BaCuF4 [Cmc2_1]
functional: PBE
lattice constant a: 4.295 angstrom
b: 14.65 angstrom
unit-cell parameter c: 5.806 angstrom
D_calc: 5.033 g/cm³
average nearest-neighbour interatomic distance: 2.122 angstrom
measured: a = 4.476, b = 13.972, c = 5.551 Å (diffraction, on the paper's own axes)

nitratine (sodium nitrate), +0.5% [11-20] uniaxial strain
functional: r2SCAN
lattice constant a: 5.066 angstrom
unit-cell parameter c: 16.22 angstrom
D_calc: 2.342 g/cm³
average nearest-neighbour interatomic distance: 1.480 angstrom
distance from sodium to the closest atom in its first coordination shell: 2.366 angstrom
maximum distance from Na to its first-shell neighbors: 2.370 angstrom
measured: unstrained NaNO3 (G0_1 type, R-3c): density 2.257 g/cm³; unstrained NaNO3 (soda niter (calcite type), R-3c): a = 5.07, c = 16.829 Å (298 K, X-ray diffraction)